Within r2SCAN+D3(BJ), MgSe2 (P63/mmc) (remark: doubtful: the cell's symmetry or starting geometry may have kept it from a lower structure) is found to have an E$_{form}$ of -0.4 eV atom⁻¹. AlGa$_6$N$_2$P$_5$ (#8) was studied in PET-OMat-S (machine-learned potential), where its E$_{form}$ equals -0.4 eV atom⁻¹. Within TM, BeCu2GeS4 (Aem2) (remark: doubtful: it includes the strain energy of another functional's geometry) is found to have an E$_{form}$ of -0.5 eV atom⁻¹. Within r2SCAN, Pd2PtZn2O8 (C2/m) is found to have an E$_{form}$ of -0.9 eV atom⁻¹. Within MACE-MPA-0 (machine-learned potential), PdCo (#129) is found to have an E$_{form}$ of 0.0 eV atom⁻¹. Within PET-MAD-S 1.6+D3(BJ) (machine-learned potential), Ag$_5$FBr$_4$ (#139) is found to have an E$_{form}$ of -0.6 eV atom⁻¹. In$_4$HgAs$_4$Te (#160) was studied in PBEsol, where its E$_{form}$ equals -0.2 eV atom⁻¹. Within BEEF-vdW, Hf$_2$VSe$_6$ (#162) is found to have an E$_{form}$ of -1.1 eV atom⁻¹. Li2CaAg2Bi2 (R-3m) was studied in PBEsol, where its E$_{form}$ equals -0.5 eV atom⁻¹. AuSO4 (I-4) was studied in MACE-MPA-0 (machine-learned potential), where its E$_{form}$ equals -0.9 eV atom⁻¹. HgNa (#63) was studied in LDA (remark: doubtful: it includes the strain energy of another functional's geometry), where its E$_{form}$ equals -0.3 eV atom⁻¹. Experiment gives HgNa (Cmcm) a formation enthalpy of -47.3 kJ/mol (powder, 291 K, calorimetry). AlInTe$_2$ (#8) was studied in optB86b-vdW (remark: doubtful: it includes the strain energy of another functional's geometry), where its E$_{form}$ equals -0.4 eV atom⁻¹.